Simulation summary

CeFeGe3 (I4mm, #107), pressure: 5 GPa
functional: SCAN+rVV10
calculated energy band gap: 0.00 eV
measured: CeFeGe3 (I4mm) at ambient pressure: band gap = 0 eV (a metal, no gap)

YCuOTe (P4/nmm, #129)
functional: vdW-DF2
calculated energy band gap: 1.37 eV

AgGa3As2Se2 (P-4m2, #115), constrained to the AgAl3As2Se2 lattice
functional: r2SCAN0
calculated energy band gap: 1.83 eV

AlBP2 (R3m, #160), [0001] axis strained uniaxially by +1%
functional: r2SCANh
calculated energy band gap: 1.25 eV

ZrCu2Ga (Fm-3m, #225)
functional: DFT-LDA
calculated energy band gap: 0.00 eV

YScCdAg (P4mm, #99)
functional: HISS+SOC
calculated energy band gap: 0.00 eV

HgSiSbH (P3m1, #156)
functional: DD-RSH-CAM
calculated energy band gap: 1.99 eV

Ni2B (dinickel boride) (I4/mcm, #140), [001] axis strained uniaxially by +1.2%
functional: TPSS
calculated energy band gap: 0.00 eV
measured: unstrained Ni2B (I4/mcm): band gap = 0 eV (metallic, no gap)

CsRbK2Cd4As4 (C2/m, #12), [001] axis strained uniaxially by -1.2%
functional: LC-ωPBE
calculated energy band gap: 5.27 eV

LiCuInAlTe4 (I-4)
functional: revPBE0
calculated energy band gap: 2.80 eV

WNi4Cu (F-43m, #216)
functional: HISS+SOC
calculated energy band gap: 0.00 eV

LiIn2SbTe2 (I-4m2, #119), +1.5% biaxial strain parallel to (110)
functional: HSE06 hybrid DFT
calculated energy band gap: 1.04 eV

Mo2S2SeTe (Cm)
functional: r2SCAN+D3(BJ)
calculated energy band gap: 0.75 eV

PdNiIn3 (P3m1, #156)
functional: HSE06 hybrid DFT
calculated energy band gap: 0.00 eV

Re2GaC (P6_3/mmc, #194)
functional: GGA-PBEsol
calculated energy band gap: 0.00 eV

ordered Mg0.5Cd0.5Te (P-4m2, #115)
functional: evGW0@r2SCAN
calculated energy band gap: 2.80 eV

InGaPAs (Pmm2, #25), [001] axis strained uniaxially by -3.6%
functional: MN15
calculated energy band gap: 2.48 eV

AgCd2GaTe4 (I-42m, #121), +0.5% biaxial strain parallel to (001)
functional: DD-r2SCANH
calculated energy band gap: 1.51 eV

NbGa (Cmcm, #63), -0.5% biaxial strain parallel to (010)
functional: GGA-PBEsol
calculated energy band gap: 0.00 eV

AlAgZn (P-6m2, #187)
functional: LAK
calculated energy band gap: 0.00 eV

chalcopyrite ZnGeP2 (I-42d), +3.6% biaxial strain in the (001) plane
functional: HSE06 hybrid DFT
calculated energy band gap: 1.61 eV
measured: unstrained ZnGeP2 (chalcopyrite, I-42d): band gap = 2.2 eV (298 K)

AlGaTe3 (Cc, #9), -1% biaxial strain parallel to (100)
functional: LAK
calculated energy band gap: 0.96 eV

SrO2 (strontium peroxide) (Cmcm, #63), [100] axis strained uniaxially by -3%
functional: r2SCAN meta-GGA
calculated energy band gap: 3.04 eV

NaAg2TiF7 (Cm, #8)
functional: DFT-LDA
calculated energy band gap: 1.70 eV